DFT results

Calculations on a sheet of BSb with PBE+D3(BJ) yield a calculated band gap of 0.32 eV.
Calculations on HgSiNP (space group P3m1) (ε_[11-20] = +1.5%, uniaxial) with PBE (remark: doubtful: the gap is so narrow that the bands may be crossed or inverted) yield a calculated band gap of 0.07 eV.
With optB88-vdW, we obtain for SnTiSe4 (space group P2/m) a calculated band gap of 0.00 eV.
With PBEsol, we obtain for Sc2TiLaO6 (space group P-3m1) a calculated band gap of 0.00 eV.
Calculations on ZrBaS3 (space group P63/mmc) with rev-vdW-DF2 yield a calculated band gap of 0.00 eV. As measured, ZrBaS3 (distorted perovskite, Pnma) has a band gap of 1.81 eV (ceramic, 300 K, photoluminescence).
With r²SCAN+D3(BJ), we obtain for WTiO5 (space group I4mm) (keeping the SnWO5 lattice) a calculated band gap of 1.03 eV.
Calculations on GaIn5Sb3As3 (space group Cm) with rSCAN yield a calculated band gap of 0.00 eV.
With B3LYP, we obtain for Ag2KPS4 (space group I-42m) (+3% (100) biaxial strain) a calculated band gap of 2.70 eV. In the lab, unstrained Ag2KPS4 (I-42m) shows a band gap of 2.92 eV (powder, optical absorption edge).